Computed values

Formula & Symmetry & System & Method & Average volume per atom [Å^3/atom] & measured \\
\hline
Ag3 Sn1 & P6$_3$/mmc & - & SevenNet-0 (machine-learned potential) & 19.6 & Ag3 Sn1 (Pmmn): volume 18.49 Å³/atom (diffraction) \\
RhPtCuAl6 & P4mm & - & PBEsol & 16.6 & - \\
Ag3 Cu1 Se2 & R32 & -1.5% (11$\bar{2}$0) biaxial strain & PBEsol & 20.1 & - \\
Ge4 Ir1 Ni7 & P$\bar{3}$m1 & - & PBEsol & 11.7 & - \\
bcc Cu & - & P = 2 GPa & rVV10 & 12.0 & Cu (Fm-3m) at ambient pressure: volume 11.60 Å³/atom (diffraction) \\
In1 Na1 Sb1 & P1 & - & r2SCAN & 31.0 & - \\
Ag1 Ru3 Ti8 & P4/mmm & - & WC & 15.4 & - \\
ordered Ba$_{0.5}$Ca$_{0.5}$Cu$_4$As$_2$ & C2/m & - & MACE-MPA-0 (machine-learned potential) & 18.1 & - \\
Ag2 Cu1 Sn1 & Fm$\bar{3}$m & - & r2SCAN & 17.5 & - \\
Co3PtCu & R3m & at 10 GPa & PBEsol & 11.4 & - \\
ordered MgS$_{0.25}$Se$_{0.5}$Te$_{0.25}$ & I$\bar{4}$2m & - & PET-MAD-S 1.6 (machine-learned potential) & 27.0 & - \\
InSnO3 & P-31m & -2.4% biaxial strain in the (0001) plane & PBEsol+D3 & 16.8 & - \\